First-principles data

Br$_{4}$Cu$_{2}$KLi (I222, #23) by MS-PBEl → theoretical E$_{g}$ (direct) 2.919 eV
Ca$_{2}$O$_{3}$Zn (Cc, #9) by DFT (PBEsol) → theoretical E$_{g}$ (direct) 2.748 eV
BiGeSe$_{3}$ (R$\bar{3}$, #148), same cell size and shape as SiBiSe$_{3}$ by HSE12 → theoretical E$_{g}$ (direct) 1.159 eV
HgAl4As4Se (R3m) by HSE06 hybrid DFT → theoretical E$_{g}$ (direct) 1.908 eV
ScInAl2N4 (C2/m), -0.8% biaxial strain in the (100) plane by evGW@r²SCAN → theoretical E$_{g}$ (direct) 3.846 eV
Br$_{3}$ClCsInRb$_{2}$ (Pm, #6), +1.6% biaxial strain parallel to (001), zero out-of-plane strain by sX-LDA → theoretical E$_{g}$ (direct) 3.732 eV
InGaY2N4 (R3m), +3.6% uniaxial strain along [11-20], other dimensions held by r²SCAN+D3(BJ) → theoretical E$_{g}$ (direct) 0.951 eV
BaSe$_{3}$ (P$\bar{4}$2$_{1}$m, #113) by PBEsol+D3(BJ) → theoretical E$_{g}$ (direct) 0.939 eV [observed: smallest direct gap = 1.7 eV (powder, optical absorption edge)]